Computed values

PtPdCo₂(110) surface (Pmmm, orthorhombic) (6.5-Å-thick slab) was studied in r²SCAN+rVV10, where its computed energy gap equals 0.00 eV.

A silicon-for-phosphorus substitution in Al₂PSb (P3m1, trigonal) (site fraction 1/9) was studied in GGA-PBEsol, where its unit-cell parameter a equals 4.080 angstrom, its lattice parameter c equals 6.837 angstrom, its average distance from the dopant site to its 4 nearest neighbors equals 2.436 angstrom and its volume change per atom equals 0.186 %.

Within BLYP, KCu₃S₂(100) surface (C2/m, monoclinic) (13.2-Å-thick slab) is found to have an ionisation energy of 2.99 eV.

Within HSE06@PBE, InGa₄P₅(010) surface (Cm, monoclinic) (3.9-Å-thick slab) is found to have an ionisation energy of 6.00 eV.

Within HSEsol, a free-standing 2D crystal of ZrSnS₄ (P2/m, monoclinic) (2-layer-thick film) is found to have an ionisation energy of 7.21 eV.

Within PBE+D3(BJ), indium nitride (InN) is found to have a mean atomic volume of 16.0 Å³ per atom. In the lab, it shows a volume of 15.39 Å³/atom (diffraction).

A (11-20) slab of caesium oxide (Cs₂O) (R-3m, rhombohedral) (6.4-Å-thick slab) was studied in HSE06@PBE, where its computed direct band gap equals 1.877 eV. As measured, bulk Cs2O (R-3m) has a smallest direct gap of 2.2 eV (powder, 4.2 K, optical absorption).

The (0001) surface of β-Si3N4 (P63/m) (4.4 Å film) was studied in PBE0@PBE, where its computed energy gap equals 3.35 eV. In the lab, bulk Si3N4 (amorphous) shows a band gap of 5.0 eV (stoichiometric).

A neutral thallium antisite on the palladium site (site 3 of 3) in ZrAl3-type Pd₃Tl (Pd-rich environment, 32 atoms per supercell) was studied in PET-OMat-S (machine-learned potential), where its defect formation energy equals 1.21 eV.

A neutral native calcium interstitial in KCaCO₃F (P-6m2, hexagonal) (28-atom simulation cell, with respect to the elemental phases) was studied in SevenNet-l3i5+D3(BJ) (machine-learned potential), where its defect formation energy equals 1.08 eV.

Within r²SCAN+rVV10, a sheet of GaTe (R3m) (2 layers) is found to have a computed energy gap of 1.12 eV. In experiments on GaTe (C2/m), the band gap is 1.67 eV (nanostructure, 4 layers, room-temperature photoluminescence peak).

Within GGA-PBE, a neutral oxygen interstitial in TaWSSe₃ (P3m1, trigonal) (24-atom simulation cell, with respect to the elemental phases) (remark: doubtful: it includes the strain energy of another functional's geometry) is found to have a defect formation energy of -0.98 eV.